Pd5GeP (space group P4/mmm) by DFT (LDA) => computed VBM–CBM gap 0.00 eV
Ti₂VAg (space group P4₂/mmc) by WC => computed VBM–CBM gap 0.00 eV
NbVPt₂ (space group P4/mmm) by MS-B86bl => computed VBM–CBM gap 0.00 eV
CdZn₂S₂Se (space group I-4m2) by DFT-PBEsol => computed VBM–CBM gap 1.25 eV
TiVN (space group P4/mmm) by DFT-HSE06 => computed VBM–CBM gap 0.00 eV
SrLa₂HfO₆ (space group R-3) by mTASK => computed VBM–CBM gap 5.91 eV
In₂AsBi (space group I-42d) by r2SCAN+SOC (remark: doubtful: so small a gap may close between the k-points) => computed VBM–CBM gap 0.03 eV
beta-vanadia, +2.4% (001) biaxial strain by r2SCAN+rVV10 => computed VBM–CBM gap 1.69 eV; vs expt.: unstrained V2O5 (orthorhombic layered (Pmmn)): optical gap 2.38 eV (optical reflectance)
Hf₃Ti₆CN₂ (space group C2/m) by HSE03 => computed VBM–CBM gap 0.00 eV
ScGaAlN₃ (space group I4mm) by DFT-PBEsol => computed VBM–CBM gap 0.70 eV
BaHfAs₂O₈ (space group C2/m), under an applied pressure of 16 GPa by DFT-HSE06 => computed VBM–CBM gap 5.71 eV
AlSiCN (space group P3m1) by HSE12s => computed VBM–CBM gap 4.48 eV
RbZnBiF₆ (space group P312) by r2SCAN0 => computed VBM–CBM gap 6.89 eV
VNbWC₃ (space group I4mm), +1.5% uniaxial deformation along [100], cell otherwise fixed by r2SCAN+SOC => computed VBM–CBM gap 0.00 eV
RbZnScBr6 (space group P312) by DFT-PBEsol => computed VBM–CBM gap 2.88 eV
AgC2N3 (space group Pnma), +1% biaxial strain in the (001) plane by DFT-HSE06 => computed VBM–CBM gap 4.93 eV